At the MACE-MPA-0 (machine-learned potential) level, Li3V2SbO6 [C2/m, No. 12] shows a volume of 11 Å³ per atom.

At the r²SCAN level, In8P3NAs4 [R3m, No. 160] shows a volume of 26 Å³ per atom.

According to PBEsol, stannite Cu2ZnSnS4 has a volume of 19 Å³ per atom. In experiments on Cu2ZnSnS4 (I-4), the volume is 20.02 Å³/atom (293 K, diffraction).

At the SevenNet-0 (machine-learned potential) level, Mg6GaSn [P4/mmm, No. 123] shows a volume of 22 Å³ per atom.

At the PET-OMat-S (machine-learned potential) level, Fe2PtPd [Cmmm] (at 2 GPa) shows a volume of 13 Å³ per atom.

According to MACE-MPA-0 (machine-learned potential), MgCdZn2O4 [I4/mmm, No. 139] has a volume of 11 Å³ per atom.

At the PET-MAD-S 1.6 (machine-learned potential) level, ZrVSiGe [Pmm2, No. 25] (at 10 GPa) shows a volume of 15 Å³ per atom.

At the PET-OMat-S (machine-learned potential) level, YSc4GaN6 [P4mm, No. 99] shows a volume of 12 Å³ per atom.

According to r²SCAN, Pb2BiNbO6 [I4/m, No. 87] has a volume of 15 Å³ per atom.

At the PBE+D3(BJ) level, CuSnO2 [P4mm] (-1.2% biaxial strain in the (001) plane) (remark: doubtful) shows a volume of 16 Å³ per atom.

According to LDA, As4S3Te3 [R3m] has a volume of 23 Å³ per atom.

According to LDA, ScTlS2 [P6_3/mmc, No. 194] has a volume of 21 Å³ per atom.

According to PET-OMAD-S (machine-learned potential), RuCuAl4 [P4/mmm, No. 123] has a volume of 16 Å³ per atom.

According to PET-OMat-S (machine-learned potential), NbTi3Si8 [Pmm2, No. 25] (+2% uniaxial strain along [100]) has a volume of 15 Å³ per atom.

According to r²SCAN, In2O [Pn-3m, No. 224] (at 2 GPa) has a volume of 21 Å³ per atom.

At the PBEsol level, Hf3SnO8 [P-4m2, No. 115] shows a volume of 11 Å³ per atom.